| formula | symmetry | system | method | remark | result | experiment |
|---|---|---|---|---|---|---|
| Ca2MgS3 | P-3m1 | - | PBE0-1/3 | - | calculated smallest direct gap 5.793 eV | - |
| Cd5HgSe4Te2 | P3m1 | - | TASK | - | hole mass (harmonic mean over directions) 0.297 m_e | - |
| MoPd4 | I4/m | (001) in-plane biaxial strain of +1% | DFT-r2SCAN | - | lowest optical phonon at the zone centre (negative if imaginary) 139.4 cm⁻¹ | - |
| Zr3As4 | I-43d | - | SG4 | - | formation energy -1.03 eV/atom | - |
| ScPO4 | Cmmm | - | DFT-r2SCAN | - | volume 9.5 Å³/atom | ScPO4 (I41/amd): volume = 10.43 Å³/atom (diffraction) |
| Zn2HgO3 | R-3m | - | DFT-HSE06 | - | calculated band gap 2.12 eV | - |
| Zr4AuAlN2 | P-6m2 | - | r2SCAN+SOC | - | density of states within about 0.2 eV of the Fermi level 0.398 states/eV per atom | - |
| Ti2Ge | P63/mmc | same cell size and shape as Ti2Sn | DFT-r2SCAN | - | density of states within about 0.2 eV of the Fermi level 0.594 states/eV per atom; spin polarisation near the Fermi level 14.10 %; largest spin moment on one atom 0.382 μB | - |
| Zr3Mo3N4 | R32 | - | DFT-HSE06 | without LO-TO splitting | highest zone-center phonon frequency 633 cm-1 | - |
| ordered Ge0.1Sn0.9 | R3m | (0001) in-plane biaxial strain of -1.5% | HISS | - | volume 32.5 Å³/atom | - |
| HfMnAu4 | P4/mmm | - | DFT-PBEsol | - | density of states within about 0.2 eV of the Fermi level 0.429 states/eV per atom; spin polarisation near the Fermi level 16.31 %; shear modulus (Hill average) 46.71 GPa; Young's modulus (Hill average) 127.7 GPa; elastic constant C11 179.2 GPa; elastic constant C12 155.7 GPa | - |
| Pb2Zn3S3Se2 | R3m | - | DFT-PBEsol | - | formation energy -0.52 eV/atom | - |